ZrCl4 (P2/c, No. 13) | r²SCAN+D3(BJ) | cell volume per atom 27 Å³ per atom [observed: volume 27.82 Å³/atom (diffraction)]
NbZrSi2O8 (I-4m2), -3% biaxial strain in the (110) plane | PET-OMAD-S (machine-learned potential) | cell volume per atom 10 Å³ per atom
β-PtAl, +1.5% (001) biaxial strain | r2SCAN | cell volume per atom 14 Å³ per atom
InGaO3 (Cm, No. 8), +1.5% axial strain in the [010] direction | PBEsol | cell volume per atom 12 Å³ per atom [observed: unstrained InGaO3 (P63/mmc): volume 11.42 Å³/atom (diffraction)]
MoC (P3m1, No. 156), +1.5% (0001) biaxial strain | LDA | cell volume per atom 12 Å³ per atom
SiGe9 (Imm2, No. 44) | RPBE | cell volume per atom 24 Å³ per atom
Ta5CrC6 (Cmmm, No. 65) | WC | cell volume per atom 11 Å³ per atom
HfZrSnO6 (P3m1, No. 156) | PW91 | cell volume per atom 11 Å³ per atom
TaNbP2 (Imm2), +1% biaxial strain in the (010) plane | LDA | cell volume per atom 15 Å³ per atom
PtCu (R-3m, No. 166) | MACE-MPA-0 (machine-learned potential) | cell volume per atom 14 Å³ per atom
TiMoS2Te2 (P-6m2, No. 187) | LDA | cell volume per atom 21 Å³ per atom
In3Ga2As2Sb3 (Cm), -0.75% uniaxial strain along [100] | SevenNet-l3i5 (machine-learned potential) | cell volume per atom 31 Å³ per atom